According to r2SCAN+D4, ditellurium chloride (C2/m) has a calculated E_gap of 0.66 eV.

According to r2SCAN, NiMn2B2O6 (P21212) has a calculated E_gap of 1.67 eV.

At the HSE06 level, ZnTlF3 (Pm-3m) shows a calculated smallest direct gap of 5.22 eV.

At the G0W0 with spin-orbit coupling level, Ba2KIO6 (Fm-3m) shows a calculated E_gap of 5.74 eV.

According to r2SCAN, Cu3TlO2 (P-3m1) has a density of 7.33 g/cc, a formation energy ΔE_cp relative to the most competing phases of 54 meV per atom and an atomization energy per atom of 3.75 eV per atom.

According to PBE, SnMgLi (P-6m2) has a density of 3.54 g/cc, a formation energy ΔE_cp relative to the most competing phases of 120 meV per atom, an atomization energy per atom of 2.27 eV per atom and a total density of states (TDOS) at E_F of 0.36 per eV per atom.

At the HSE06 level, La2(CN2)NCl (Cmmm) shows a calculated E_gap of 2.74 eV.

According to r2SCAN+rVV10, AuHgTlTe2 (Pnma) has a magnetic moment of 0.00 μB per atom.

At the r2SCAN level, LiCoNiSi (F-43m) (no spin) shows a shear modulus of 109 GPa and an E of 271 GPa.

At the PBE level, MgFe2P2 (I4/mmm) shows a formation energy from the elements of -0.62 eV per atom.

According to r2SCAN+U, Pd2Mn2Rb3F12 (Pmm2) has a formation energy ΔE_cp relative to the most competing phases of 38 meV per atom.

At the r2SCAN+D4 level, NbS2Br2 (P-1) shows a density of 4.23 g/cc and a formation energy ΔE_cp relative to the most competing phases of -47 meV per atom.

At the PBE level, Al2Os (P6222) (no spin) shows a formation energy from the elements of -0.53 eV per atom.

At the r2SCAN+U+rVV10 level, Cs2KCrF6 (Fm-3m) shows an average volume per atom of 17.7 Å³/atom. Experiment gives it a volume of 18.25 Å³/atom (diffraction).

At the r2SCAN level, anhydrous cadmium sulfate (Cmcm) shows a formation energy from the elements of -1.53 eV per atom. In the lab, CdSO4 (Pmn21) shows a formation enthalpy of -926.17 kJ/mol (298 K).

At the r2SCAN+U+rVV10 level, caesium tetrachloroferrate(III) (Ama2) shows an average volume per atom of 30.5 Å³/atom. In experiments on CsFeCl4 (Pnma), the volume is 32.85 Å³/atom (diffraction).

According to r2SCAN, Sn5ZnNa2 (C2) has a calculated smallest direct gap of 0.48 eV.

At the r2SCAN level, LiMn4Al8 (I4/mmm) shows a formation energy from the elements of -0.20 eV per atom.

According to r2SCAN, CoLiF4 (P21) has an average volume per atom of 10.5 Å³/atom. Experimentally, CoLiF4 (P21/c) has a volume of 10.65 Å³/atom (diffraction).

According to r2SCAN+U, TiMnF8 (C2/m) has a formation energy from the elements of -2.95 eV per atom.

At the r2SCAN level, BiPm (F-43m) (no spin) shows a formation energy from the elements of -0.65 eV per atom.

According to r2SCAN+rVV10, Bi6Ca3Te2Cl8 (R-3m) has a density of 5.33 g/cc, a formation energy ΔE_cp relative to the most competing phases of 56 meV per atom and an atomization energy per atom of 3.47 eV per atom.

According to PBE, VOF (Pmn21) has a density of 4.27 g/cc, a formation energy ΔE_cp relative to the most competing phases of -11 meV per atom, an atomization energy per atom of 5.77 eV per atom and a total density of states (TDOS) at E_F of 0.35 per eV per atom. Measurements on VOF (rutile, P42/mnm) find a density of 4.46 g/cm³ (directly observed density).

At the the learned potential PET-MAD (on structures that it relaxed and DFT didn't) level, Ni3InH (P63/mmc) (ion: H, by: vacancy) shows a H vacancy migration barrier from a machine-learned potential of 0.30 eV and a H vacancy migration barrier for 3D diffusion (machine-learning potential) of 0.90 eV.

At the r2SCAN level, YAlO3 (Pnma) shows a density of 5.35 g/cc and an atomization energy per atom of 6.89 eV per atom. Experimentally, it has a density of 5.37 g/cm³ (298 K, Ce-activated).

At the HSE06 level, HfBe2C2 (P-3m1) shows a density of 8.01 g/cc and a formation energy ΔE_cp relative to the most competing phases of 58 meV per atom.

According to r2SCAN+U+rVV10, Fe2LiOCl5 (Cm) has a magnetic moment of 0.00 μB per atom.

According to r2SCAN, Al5Lu4Eu2 (I4/mmm) has a max. atomic moment of 6.98 Bohr magnetons, a magnetisation μ_0M of 0.66 T, a modulus of the electron spin polarization P(E_F) of 6 % and an energy of the lowest non-ferromagnetic order relative to the ferromagnetic state of 0.0 meV per magnetic atom.

At the G0W0@r2SCAN (with r2SCAN's spin-orbit coupling added) level, BiAs2Te3I3 (P31m) shows a calculated E_g^dir (G0W0+SOC) of 1.04 eV and a calculated offset of the smallest direct gap above the band gap in G0W0 with SOC of 0.03 eV.

At the r2SCAN+U+rVV10 level, Mo(OH)3 (R3c) shows a formation energy from the elements of -1.40 eV per atom.

At the r2SCAN level, LaPtGa (Pnma) (no spin) shows a B_0 of 100 GPa.

According to PBE, LiKTe (P4/nmm) has an average volume per atom of 30.5 Å³/atom. Experiment gives it a volume of 30.12 Å³/atom (diffraction).